Calculations on orthorhombic ordered Sn$_{0.5}$Ge$_{0.5}$O [No. 74] with vdW-DF-C09 yield a V/N of 16.0 Å³ per atom.

Calculations on Li4GaH4 [I4/m] with PBEsol yield a formation enthalpy of -0.23 eV atom⁻¹.

With PBEsol, we obtain for α-Ga$_4$GeO$_8$ (-1% biaxial strain parallel to (010)) a hole effective mass m$_h$* harmonically averaged over directions of 3.166 m₀, a strain energy of 2.174 meV atom⁻¹ and an average in-plane stress (tensile positive) of -2.932 GPa.

Calculations on tetragonal SnTiCaBaO<sub>6</sub> [I-4, No. 82] with PBE yield a V/N of 13.1 Å³ per atom.

With rev-vdW-DF2, we obtain for monoclinic BiMnSe$_3$ [No. 12] a V/N of 24.7 Å³ per atom.

Calculations on an isolated sheet of PdS$_6$Ta$_2$ (ε$_{biax}$ = +1% in plane) with PET-OMAD-S (machine-learned potential) yield a strain energy of 2.204 meV atom⁻¹ and an average in-plane stress σ$_{2D}$ (+ tensile, − compressive) of 1.074 N/m.

With PBEsol, we obtain for monoclinic AlGaN$_6$Sc$_4$ [No. 12] (+0.8% biaxial strain parallel to (001)) a hole effective mass m$_h$* harmonically averaged over directions of 0.428 m₀, a strain energy of 2.072 meV atom⁻¹ and an average in-plane stress (tensile positive) of 3.926 GPa.

With revPBE, we obtain for orthorhombic ordered Ge$_{0.5}$Si$_{0.5}$O$_2$ [No. 65] a calculated energy gap of 3.16 eV.

Calculations on orthorhombic CsCuO [No. 63] with PBEsol yield a lattice parameter along the a axis of 5.910 Å, a c-axis length of 4.967 Å, a density ρ of 4.621 g/cm³ and an average nearest-neighbour interatomic distance of 2.219 Å. When it is measured, a = 5.899, b = 10.238, c = 5.086 Å (diffraction, on the paper's own axes).

With LDA, we obtain for cubic O$_4$Pt$_3$Zn [No. 223] (remark: doubtful: it includes the strain energy of another functional's geometry) a formation enthalpy of -0.75 eV atom⁻¹.

With PBEsol, we obtain for Ba3ZrPb2O9 [P-3m1] a conduction-band effective mass of 0.22 m₀.

With r2SCAN, we obtain for Co2Ni2SiGe [P-6m2] (at 8 GPa) a DOS within ~0.2 eV of E$_F$ of 0.650 states/eV per atom.